Calculated properties

PW91 run on wurtzite GaAs, +1.5% uniaxial strain along [0001], other dimensions held (remark: without LO-TO splitting) finished: highest zone-center phonon = 250 cm-1 [measured: GaAs (P63mc): highest zone-centre phonon = 267 cm⁻¹ (nanostructure, Raman scattering at room temperature)]
GFN1-xTB (tight binding) run on TiMo2ReS8 (space group Imm2) (remark: doubtful: it relaxed to a cell whose proportions differ from the given one's by over 8%; without LO-TO splitting) finished: highest zone-center phonon = 406 cm-1
PBE+D3(BJ) run on As2S3 (space group C2/m) (remark: without LO-TO splitting) finished: highest zone-center phonon = 339 cm-1
DFT-PBEsol run on spinel CdIn2O4 (space group Fd-3m) (remark: without LO-TO splitting) finished: highest zone-center phonon = 584 cm-1
MACE-MPA-0 (machine-learned potential) run on VF2 (space group P42/mnm), +1% biaxial strain in the (001) plane (remark: without LO-TO splitting) finished: highest zone-center phonon = 416 cm-1
MACE-MPA-0 (machine-learned potential) run on AgCuCr2Se4 (space group Cm) (remark: without LO-TO splitting) finished: highest zone-center phonon = 256 cm-1
PET-MAD-S 1.6 (machine-learned potential) run on Y4AlN5 (space group R-3m) (remark: without LO-TO splitting) finished: highest zone-center phonon = 617 cm-1
DFT-PBE run on GeSi2 (space group I-4m2) (remark: without LO-TO splitting) finished: highest zone-center phonon = 468 cm-1
DFT-PBEsol run on Ca2HfZrO6 (space group P4/mmm) (remark: without LO-TO splitting) finished: highest zone-center phonon = 832 cm-1
PET-OMat-S (machine-learned potential) run on Cd2Nb (space group Fddd) (remark: without LO-TO splitting) finished: highest zone-center phonon = 198 cm-1
DFT-r2SCAN run on YSc4InN6 (space group Cm), +3.6% shear strain between [010] and [001] (remark: without LO-TO splitting) finished: highest zone-center phonon = 656 cm-1
DFT-PBEsol run on YMoSi (space group P4/nmm) (remark: without LO-TO splitting) finished: highest zone-center phonon = 348 cm-1
PET-OMat-S (machine-learned potential) run on Si4GeC3 (space group P-43m) (remark: without LO-TO splitting) finished: highest zone-center phonon = 662 cm-1
MACE-MPA-0 (machine-learned potential) run on FePt2Li (space group P4/mmm) (remark: not the ground state; without LO-TO splitting) finished: highest zone-center phonon = 407 cm-1
DFT (LDA) run on Au4C3 (space group R-3m) (remark: without LO-TO splitting) finished: highest zone-center phonon = 618 cm-1
PBE+D3(BJ) run on In2SeS (space group P3m1), at 3 GPa (remark: without LO-TO splitting) finished: highest zone-center phonon = 292 cm-1
PBE+D3(BJ) run on ScGaS3 (space group P3m1) (remark: without LO-TO splitting) finished: highest zone-center phonon = 422 cm-1
DFT-PBEsol run on Bi2O2Se (space group I4/mmm), -0.8% biaxial strain in the (001) plane (remark: without LO-TO splitting) finished: highest zone-center phonon = 444 cm-1
DFT-PBEsol run on Sn3S2Se (space group Immm), on the lattice of Pb3S2Se (remark: without LO-TO splitting) finished: highest zone-center phonon = 172 cm-1
DFT-PBEsol run on Ge7Si (space group Pmm2), +3% biaxial strain in the (100) plane, other dimensions held (remark: without LO-TO splitting) finished: highest zone-center phonon = 360 cm-1
DFT-PBEsol run on antifluorite Li2O, +3.6% biaxial strain in the (110) plane, other dimensions held (remark: without LO-TO splitting) finished: highest zone-center phonon = 520 cm-1 [measured: unstrained Li2O (antifluorite, Fm-3m): highest zone-centre phonon = 520 cm⁻¹ (powder, Raman spectroscopy)]
DFT-PBEsol run on GeBiSbSe4, sheet (remark: without LO-TO splitting) finished: highest zone-center phonon = 204 cm-1
DFT-PBE run on gamma-Si3N4 (remark: without LO-TO splitting) finished: highest zone-center phonon = 936 cm-1 [measured: Si3N4 (P63/m): highest zone-centre phonon = 1047 cm⁻¹ (Raman)]
EAM (force field) run on Ta2WCo9 (space group R3m) (remark: without LO-TO splitting) finished: highest zone-center phonon = 295 cm-1